Within GFN1-xTB (tight binding), indium(III) nitride is found to have a shear modulus (Hill average) of 28.58 GPa, a Young's modulus (Hill average) of 76.27 GPa, an elastic constant C11 of 118.8 GPa, an elastic constant C12 of 56.95 GPa, an elastic constant C13 of 52.33 GPa and an elastic constant C33 of 131.0 GPa. In the lab, it shows a C12 of 104 GPa (298 K). In the lab, InN (P63mc) shows a C11 of 225 GPa (film, grazing-incidence inelastic x-ray scattering), a C13 of 108 GPa (film, grazing-incidence inelastic x-ray scattering) and a C33 of 265 GPa (film, grazing-incidence inelastic x-ray scattering). Within SevenNet-0+D3(BJ) (machine-learned potential), trigonal Cu₂ScGaO₄ (space group P3̄m1, No. 164) is found to have a shear modulus (Hill average) of 36.11 GPa, a Young's modulus (Hill average) of 99.65 GPa, an elastic constant C11 of 179.5 GPa, an elastic constant C12 of 79.63 GPa, an elastic constant C13 of 101.0 GPa and an elastic constant C33 of 417.0 GPa. tetragonal ordered Cd₀.₂Hg₀.₈S (space group I4̄m2, No. 119) was studied in PBE, where its shear modulus (Hill average) equals 15.92 GPa, its Young's modulus (Hill average) equals 43.25 GPa, its elastic constant C11 equals 78.37 GPa, its elastic constant C12 equals 29.73 GPa, its elastic constant C13 equals 45.18 GPa and its elastic constant C33 equals 61.71 GPa. orthorhombic Hf₂PdPtGeSi (space group Pmm2, No. 25) was studied in PET-OMat-S (machine-learned potential), where its shear modulus (Hill average) equals 62.41 GPa, its Young's modulus (Hill average) equals 164.1 GPa, its Poisson's ratio (Hill average) equals 0.314, its longitudinal speed of sound in a polycrystal equals 4.575 km/s, its transverse speed of sound in a polycrystal equals 2.381 km/s and its elastic Debye temperature equals 296.8 K. CdHgSSe (space group Pmm2) was studied in LDA, where its shear modulus (Hill average) equals 15.84 GPa, its Young's modulus (Hill average) equals 43.69 GPa, its Poisson's ratio (Hill average) equals 0.379, its longitudinal speed of sound in a polycrystal equals 3.480 km/s, its transverse speed of sound in a polycrystal equals 1.534 km/s and its elastic Debye temperature equals 173.7 K. Within MACE-MPA-0 (machine-learned potential), cubic TaMo₃C₄ (space group Pm3̄m, No. 221) is found to have a shear modulus (Hill average) of 152.3 GPa, a Young's modulus (Hill average) of 400.5 GPa, an elastic constant C11 of 662.0 GPa, an elastic constant C12 of 208.8 GPa and an elastic constant C44 of 116.2 GPa. Within PET-OMat-S (machine-learned potential), WC-type tantalum monocarbide is found to have a shear modulus (Hill average) of 126.7 GPa, a Young's modulus (Hill average) of 329.3 GPa, an elastic constant C11 of 469.3 GPa, an elastic constant C12 of 168.2 GPa, an elastic constant C13 of 136.6 GPa and an elastic constant C33 of 659.0 GPa. Measurements on TaC (Fm-3m) find a shear modulus of 216 GPa (room-temperature experiment of Brown et al. 1966) and a Young's modulus of 560 GPa. Mg3SnGe2Si2N8 (space group P1) was studied in PET-OMat-S (machine-learned potential), where its shear modulus (Hill average) equals 78.20 GPa, its Young's modulus (Hill average) equals 197.5 GPa, its Poisson's ratio (Hill average) equals 0.263, its longitudinal speed of sound in a polycrystal equals 7.510 km/s, its transverse speed of sound in a polycrystal equals 4.259 km/s and its elastic Debye temperature equals 613.1 K. Within PET-OMat-S (machine-learned potential), Ta2Nb2WB5 (space group R-3m) is found to have a shear modulus (Hill average) of 157.6 GPa, a Young's modulus (Hill average) of 390.7 GPa, an elastic constant C11 of 449.1 GPa, an elastic constant C12 of 131.3 GPa, an elastic constant C13 of 168.8 GPa and an elastic constant C33 of 414.7 GPa. monoclinic ordered Ga₁.₅Al₀.₅Se₃ (space group Cm, No. 8) was studied in SevenNet-0 (machine-learned potential) (remark: doubtful: it relaxed to a cell whose proportions differ from the given one's by over 8%), where its shear modulus (Hill average) equals 9.93 GPa, its Young's modulus (Hill average) equals 24.93 GPa, its Poisson's ratio (Hill average) equals 0.256, its longitudinal speed of sound in a polycrystal equals 2.603 km/s, its transverse speed of sound in a polycrystal equals 1.491 km/s and its elastic Debye temperature equals 165.6 K. SrPbSn2O6 (space group Pmn21) was studied in SevenNet-l3i5 (machine-learned potential), where its shear modulus (Hill average) equals 67.43 GPa, its Young's modulus (Hill average) equals 174.8 GPa, its highest zone-centre vibration of the computed cell equals 668.3 cm⁻¹, its Poisson's ratio (Hill average) equals 0.296, its longitudinal speed of sound in a polycrystal equals 5.571 km/s and its transverse speed of sound in a polycrystal equals 2.999 km/s. Within PBE, Na4LiF5 (space group I4/mmm) is found to have a shear modulus (Hill average) of 30.93 GPa, a Young's modulus (Hill average) of 76.03 GPa, an elastic constant C11 of 85.72 GPa, an elastic constant C12 of 28.54 GPa and an elastic constant C13 of 24.73 GPa. BaSrF4 (space group P4/mmm) was studied in PET-MAD-S 1.6 (machine-learned potential), where its shear modulus (Hill average) equals 32.30 GPa, its Young's modulus (Hill average) equals 83.27 GPa, its elastic constant C11 equals 106.5 GPa, its elastic constant C12 equals 42.02 GPa, its elastic constant C13 equals 45.40 GPa and its elastic constant C33 equals 114.4 GPa. Within SevenNet-0 (machine-learned potential), orthorhombic ordered Sn₀.₅Ge₀.₅S₁.₅Se₀.₅ (space group Ima2, No. 46) is found to have a shear modulus (Hill average) of 17.94 GPa, a Young's modulus (Hill average) of 45.82 GPa, a Poisson's ratio (Hill average) of 0.277, a longitudinal speed of sound in a polycrystal of 3.667 km/s, a transverse speed of sound in a polycrystal of 2.037 km/s and an elastic Debye temperature of 235.9 K. Within MACE-MPA-0 (machine-learned potential), In3Te2S (space group I4/mmm) is found to have a shear modulus (Hill average) of 14.43 GPa, a Young's modulus (Hill average) of 38.24 GPa, an elastic constant C11 of 56.79 GPa, an elastic constant C12 of 33.92 GPa, an elastic constant C13 of 22.11 GPa and an elastic constant C33 of 58.48 GPa. Within GFN1-xTB (tight binding), tetragonal ordered Ge₀.₁₂₅Si₀.₈₇₅ (space group P4̄m2, No. 115) is found to have a shear modulus (Hill average) of 44.69 GPa, a Young's modulus (Hill average) of 113.7 GPa, an elastic constant C11 of 149.8 GPa, an elastic constant C12 of 38.66 GPa and an elastic constant C13 of 61.41 GPa. Within PBE, rhombohedral ordered Zn₀.₅Hg₀.₅S₀.₅Te₀.₅ (space group R3m, No. 160) (remark: doubtful) is found to have a shear modulus (Hill average) of 18.16 GPa, a Young's modulus (Hill average) of 48.14 GPa, an elastic constant C11 of 74.29 GPa, an elastic constant C12 of 33.26 GPa, an elastic constant C13 of 28.16 GPa and an elastic constant C33 of 86.02 GPa. Within SevenNet-l3i5 (machine-learned potential), tetragonal Ba₂TiTaO₆ (space group P4/mmm, No. 123) is found to have a shear modulus (Hill average) of 88.54 GPa, a Young's modulus (Hill average) of 222.6 GPa, an elastic constant C11 of 297.7 GPa, an elastic constant C12 of 99.74 GPa, an elastic constant C13 of 87.94 GPa and an elastic constant C33 of 238.6 GPa. cubic perovskite PbSnO3 (space group Pm-3m) was studied in optB88-vdW, where its shear modulus (Hill average) equals 80.84 GPa, its Young's modulus (Hill average) equals 202.2 GPa, its elastic constant C11 equals 241.0 GPa, its elastic constant C12 equals 82.14 GPa and its elastic constant C44 equals 81.78 GPa. FeSi-type osmium monosilicide (space group P2₁3, No. 198) was studied in r2SCAN, where its shear modulus (Hill average) equals 84.97 GPa, its Young's modulus (Hill average) equals 226.4 GPa, its elastic constant C11 equals 264.6 GPa, its elastic constant C12 equals 204.7 GPa and its elastic constant C44 equals 165.1 GPa. Within EAM (force field), orthorhombic Pt₃Co₂Ni (space group Cmmm, No. 65) is found to have a shear modulus (Hill average) of 62.57 GPa and a Young's modulus (Hill average) of 171.9 GPa. trigonal AgPd₆AuSn₄ (space group P3̄m1, No. 164) was studied in PBE, where its shear modulus (Hill average) equals 21.89 GPa, its Young's modulus (Hill average) equals 61.80 GPa, its elastic constant C11 equals 160.0 GPa, its elastic constant C12 equals 115.4 GPa, its elastic constant C13 equals 82.97 GPa and its elastic constant C33 equals 168.4 GPa. Within PBEsol, cubic Sn₅C₃ (space group P4̄3m, No. 215) is found to have a shear modulus (Hill average) of 34.96 GPa, a Young's modulus (Hill average) of 92.81 GPa, an elastic constant C11 of 127.2 GPa, an elastic constant C12 of 70.84 GPa, an elastic constant C44 of 40.40 GPa and a Poisson's ratio (Hill average) of 0.327. monoclinic In₄Al₄NP₇ (space group Cm, No. 8) was studied in GFN1-xTB (tight binding), where its shear modulus (Hill average) equals 29.04 GPa, its Young's modulus (Hill average) equals 76.28 GPa, its Poisson's ratio (Hill average) equals 0.314, its Vickers hardness (empirical estimate) equals 4.385 GPa, its longitudinal speed of sound in a polycrystal equals 5.402 km/s and its transverse speed of sound in a polycrystal equals 2.816 km/s.